Calculated properties

With r2SCAN0, we obtain for TbScO3 (Pnma) (remark: 4f levels left out) a calculated electronic band gap of 7.55 eV. As measured, TbScO3 (Pnma) has an optical gap of 5.61 eV (extrapolated as a direct edge, at an unstated temperature, by spectroscopic ellipsometry, on a film). With optB88-vdW, we obtain for rock-salt MnO a calculated electronic band gap of 1.06 eV. Experiment gives it a band gap of 3.6 eV (manganosite).